Simulation summary

According to HSE06, Cd4SeS3 [I-42m] has a calculated minimum direct band gap of 1.96 eV.
At the HSE06 level, GeSb2O5 [Cmc21, orthorhombic] shows a calculated minimum direct band gap of 3.62 eV.
According to r2SCAN+rVV10, AlBP2 [I-42d] has a calculated minimum direct band gap of 1.08 eV.
At the HSE06 level, PH2F3 [Imm2] shows a calculated minimum direct band gap of 8.13 eV.
At the HSE06 level, alpha-mercury diiodide shows a calculated minimum direct band gap of 2.05 eV and a calculated SOC-corrected band gap of 1.71 eV. Experimentally, HgI2 (P42/nmc) has a band gap of 2.13 eV (tetragonal, 298 K) and a band gap of 2.1 eV (tetragonal (red), single crystal).
At the HSE06 level, MgCd3Sb2As6 [P1, triclinic] shows a calculated minimum direct band gap of 1.03 eV.
At the HSE06 level, Ba2Sr3Ge2N6 [C2/c] shows a calculated minimum direct band gap of 2.60 eV, a theoretical density of 5.30 g cm⁻³ and a ΔE vs. competing phases of -21 meV per atom.
According to HSE06, Sm2GeO5 [C2/c] (remark: 4f levels left out) has a calculated minimum direct band gap of 5.71 eV.
According to HSE06, CaTa3ON5 [P32, trigonal] has a calculated minimum direct band gap of 3.21 eV and a theoretical density of 9.16 g cm⁻³.
According to HSE06, Ba4PdAs2 [Cc] has a calculated minimum direct band gap of 1.46 eV.
According to HSE06, NdCrS3 [Pnma, orthorhombic] (remark: 4f levels left out) has a calculated minimum direct band gap of 1.02 eV and a calculated SOC-corrected band gap of 1.00 eV.
According to HSE06, HgBe4TeSe3 [R3m, rhombohedral] has a calculated minimum direct band gap of 2.08 eV.
At the HSE06 level, LiTaN2 [R-3m] shows a calculated minimum direct band gap of 2.97 eV and a calculated SOC-corrected band gap of 2.06 eV.
At the r2SCANh level, Na2Zn4W4SiO16F6 [P-1] shows a calculated minimum direct band gap of 4.52 eV, a calculated SOC-corrected band gap of 4.39 eV, a theoretical density of 6.43 g cm⁻³ and a ΔE vs. competing phases of 33 meV per atom.
At the r2SCAN level, FeBe3AlB [R3m, rhombohedral] shows a calculated minimum direct band gap of 0.94 eV.
According to HSE06, Gd3Y13O24 [P1, triclinic] has a calculated minimum direct band gap of 5.54 eV and a calculated SOC-corrected band gap of 5.50 eV.
According to HSE06+D3, AgAsO3 [R-3, rhombohedral] has a calculated minimum direct band gap of 2.34 eV, a theoretical density of 6.60 g cm⁻³ and a ΔE vs. competing phases of -45 meV per atom.
According to HSE06, InAl2F9 [P321, trigonal] has a calculated minimum direct band gap of 8.00 eV and a calculated SOC-corrected band gap of 7.84 eV.
According to HSE06, Ge2SeS [Pmc21, orthorhombic] has a calculated minimum direct band gap of 1.62 eV. In experiments on Ge2SeS (alloy, Pnma), the smallest direct gap is 1.38 eV (polarised absorption and photoreflectance).
At the HSE06 level, NaSbTeO6 [Pnn2] shows a calculated minimum direct band gap of 3.51 eV.
At the HSE06 level, RbTlIn2TeSe3 [C2, monoclinic] shows a calculated minimum direct band gap of 2.75 eV.
According to HSE06, SbAsSe3 [C2] has a calculated minimum direct band gap of 1.63 eV and a calculated SOC-corrected band gap of 1.14 eV.
According to HSE06+D3, GeSb4S7 [P-3m1, trigonal] has a calculated minimum direct band gap of 0.61 eV, a theoretical density of 4.86 g cm⁻³ and a ΔE vs. competing phases of 94 meV per atom.
At the HSE06 level, CdIn2SnAs4 [I-4, tetragonal] shows a calculated minimum direct band gap of 0.26 eV.